First-principles data

crystal	space group	system	method	remark	formation energy [eV per atom]	measured
Na₂BaCdSb₂	Pmc2₁, #26	-	SevenNet-l3i5 (machine-learned potential)	-	-0.6	-
NaNbO3	R3c	-	PBE	doubtful: it includes the strain energy of another functional's geometry	-2.5	NaNbO3 (orthorhombic, Pbcm): formation enthalpy -2.668 eV/atom (298 K)
Na₂SiO₃	Cmc2₁, #36	-	PBEsol	doubtful: it includes the strain energy of another functional's geometry	-2.4	formation enthalpy -363 kcal/mol, or -2.62 eV/atom (298 K)
PdNiBiSb	P3m1, #156	-	PET-OMat-S (machine-learned potential)	-	-0.2	-
Pt₉GaSn₂	P3̄m1, #164	-	PET-OMat-S (machine-learned potential)	-	-0.4	-
ordered Sn₀.₅Ge₀.₅Se₂	C2/m, #12	-	r2SCAN	doubtful: it includes the strain energy of another functional's geometry	-0.3	-
TaTiV₂Si₈	C222, #21	-	PET-OMat-S (machine-learned potential)	-	-0.5	-
AgCuF4	P21/c	-	LDA	-	-1.4	-
W₂MoGeSi₅	Cm, #8	-	r2SCAN	-	-0.3	-
NaLiH₄O₂Cl₂	Cmcm, #63	-	PBE	-	-1.4	-
Ga4Al2PN5	C2	-	PBEsol	-	-0.6	-
TaVO₅	P2₁/m, #11	-	LDA	doubtful: it includes the strain energy of another functional's geometry	-2.9	-
CeZrO₂S₂	R3m, #160	freestanding sheet, 1 layer	SevenNet-l3i5+D3(BJ) (machine-learned potential)	-	-2.5	-
SnC	Pnnm, #58	-	PET-MAD-S 1.6 (machine-learned potential)	-	0.8	-
Ni3Sn-type LaAl₃	P6₃/mmc, #194	-	PBEsol	-	-0.4	formation enthalpy -0.456 eV/atom (powder, direct calorimetry)
ordered PtGe₀.₂₅Si₀.₇₅	P2₁/m, #11	-	LDA	doubtful: it includes the strain energy of another functional's geometry	-0.7	-
Cd₃SeTe₂	Imm2, #44	-	LAK	doubtful: it includes the strain energy of another functional's geometry	-0.7	-
stishovite (SiO₂)	-	-	revPBE	doubtful: it includes the strain energy of another functional's geometry	-2.4	formation enthalpy -874.4 kJ/mol, or -3.0207 eV/atom (stishovite, 298 K)
RbMnTe₂	I4̄m2, #119	-	AM05	doubtful: it includes the strain energy of another functional's geometry	-0.4	-
HfTi₂N₃	P3̄m1, #164	-	PBE	doubtful: it includes the strain energy of another functional's geometry	-1.9	-
Eu₄Cl₅F₃	P4̄3m, #215	-	PBEsol	-	-2.8	-
SnGeSi	Cm, #8	-	r2SCAN	-	0.1	-
KHg₂	Imma, #74	-	r2SCAN	-	-0.3	formation enthalpy -20 kcal/mol, or -0.289 eV/atom (298 K)
SrRu2As2	I4/mmm	-	PBEsol	-	-0.7	-